Computed values

optB86b-vdW gives MoO<sub>3</sub>-II a heat of formation of -2.03 eV per atom. Experimentally, MoO3 (Pnma) has a formation enthalpy of -745.3 kJ/mol, or -1.931 eV/atom (298 K, Kubaschewski thermochemical tables).

DFT (r2SCAN) gives Ba<sub>2</sub>Mg<sub>3</sub>F<sub>10</sub> (space group #12) a heat of formation of -3.99 eV per atom.